Calculated properties

Compound; Space group; System; experiment; Functional; Result
tetragonal SnZr8; I4/mmm; face: (0 0 1); -; DFT-r2SCAN; share of the equilibrium shape on {001} 11 %
orthorhombic KGe2N3; Cmc2_1; -; -; the study of doping limits (r2SCAN, against HSE06's band edges); "p-type doping limit above the valence-band top 0.72 eV; n-type doping limit below the conduction-band bottom 0.16 eV; higher doping limit 0.72 eV"
monoclinic Sn4B2O11; P2; -; -; DFT-r2SCAN; bulk modulus 171 GPa
tetragonal Be4SrBaN4 (001) surface; I4/mcm; -; -; the study of adsorption in HSE06 (starting from r2SCAN+rVV10's structures); adsorption energy of H2O by HSE06 -0.73 eV
tetragonal Al2Fe5Mn (210) surface; P-4m2; -; -; DFT-r2SCAN; surface energy 1.98 J/m²
monoclinic CeNa2O3; C2/c; -; -; DFT-r2SCAN; "hole self-trapping energy 0.54 eV; depth of the self-trapped hole's level 1.37 eV"
CsTa16Te3Se5; Cm; -; -; r2SCAN+rVV10; calculated band gap 0.00 eV
monoclinic BaRa2K2O4; C2/m; -; -; DFT-HSE06; "calculated least direct gap 2.78 eV; calculated band gap with spin-orbit coupling 2.26 eV"
rhombohedral Al2Ga2Ge4TeSe3; R3m; -; -; r2SCAN+rVV10; formation energy -0.45 eV per atom
orthorhombic Ag5CuPt3 (130) surface; Cmcm; -; -; r2SCAN+rVV10; surface energy 1.51 J/m²
ZrCo2Si2; I4/mmm; (104) surface, no spin; -; DFT-r2SCAN; surface energy 2.27 J/m²
ZnP2; P41212; -; shear modulus 39.3 GPa (single crystal, ultrasonic velocities); DFT-r2SCAN; "shear modulus 47 GPa; Young's modulus 118 GPa"
Sr2CdTeO6; P21/c; -; -; a hybrid's calculation of manganese's light (HSE06 ΔSCF on r2SCAN+U's structure, scaled to measurement); energy of Mn²⁺'s emission 2.2 eV
P-WCu2S4; -; -; -; DFT-r2SCAN; volume 22.8 Å³ per atom
orthorhombic Nb34Rb2Sb9Te4I2; Imm2; -; -; r2SCAN+rVV10; formation energy -0.45 eV per atom
cubic RuTeS; P2_13; -; -; r2SCAN+rVV10; "density 7.88 g/cm³; energy above competing phases 64 meV/atom; cohesive energy 4.60 eV/atom"
triclinic Be8Zn3TlTe12; P1; -; -; r2SCANh; net magnetic moment 0.00 μB per atom
trigonal NbHf2C3 (10-12) surface; P-3m1; slab: large; -; RPBE; adsorption energy of H by RPBE -0.19 eV
hexagonal FeMnSi; P-62m; -; -; DFT-r2SCAN; "largest atomic moment 3.16 μB; magnetisation 1.60 T; size of the spin polarisation at Fermi level 55 %; lead of parallel spins over the best other order 74 meV per magnetic atom"
rhombohedral CaLi4O3; R-3m; -; -; DFT-r2SCAN; "density 2.52 g/cm³; energy above competing phases 17 meV/atom; cohesive energy 4.38 eV/atom"
orthorhombic ZnMg2 (112) surface; Ibam; -; -; DFT-r2SCAN; surface energy 0.90 J/m²
trigonal Ir3KB2; P-3c1; -; -; r2SCAN+rVV10; "density 8.07 g/cm³; cohesive energy 5.85 eV/atom; states at Fermi level 0.474 per eV per atom"
rhombohedral B7AsP6; R3; -; -; DFT-r2SCAN; "density 3.34 g/cm³; energy above competing phases 8 meV/atom; cohesive energy 5.18 eV/atom"
trigonal Bi26InMg32 (0001) surface; P-31m; -; -; r2SCAN+rVV10; surface energy 0.34 J/m²
tetragonal HfSc2ZnSr2Ba2O8Te2; I-4m2; -; -; DFT-r2SCAN; formation energy -3.06 eV per atom
rhombohedral TaBiCa2O6; R3; -; -; DFT-r2SCAN; "shear modulus 51 GPa; Young's modulus 134 GPa"
tetragonal ReWO6; P4/mmm; -; -; DFT-r2SCAN; net magnetic moment 0.00 μB per atom
tetragonal Hg2Ba9Te9; I4/mmm; -; -; DD-RSH-CAM with spin-orbit coupling; calculated band gap 1.75 eV
Y4Zr3O12; P-1; (1-20) surface; -; DFT-r2SCAN; surface energy 1.10 J/m²
orthorhombic Al4Co; Cmmm; -; -; DFT-r2SCAN; net magnetic moment 0.00 μB per atom
AgCo7Au8O16; P-3m1; -; -; r2SCAN+U; "density 10.76 g/cm³; energy above competing phases 51 meV/atom; states at Fermi level 0.05 per eV per atom"
monoclinic Zn10CdMg9O20; Pm; -; -; r2SCAN+rVV10; mean electron effective mass 0.32 electron masses